Calculated properties

- Ti6Ga2C in P4/mmm, +2% uniaxial strain along [001], other dimensions held: GGA-PBEsol (remark: without LO-TO splitting) highest optical phonon frequency at Γ 723 1/cm
- magnetite (Fe3O4) in Fd-3m, at 10 GPa: GGA-PBEsol (remark: doubtful: the run may have ended in a false, metastable or unconverged electronic or spin state; without LO-TO splitting) highest optical phonon frequency at Γ 662 1/cm; vs expt.: Fe3O4 (cubic inverse spinel, Fd-3m) at ambient pressure: highest zone-centre phonon 668 cm⁻¹ (single crystal, Raman spectroscopy)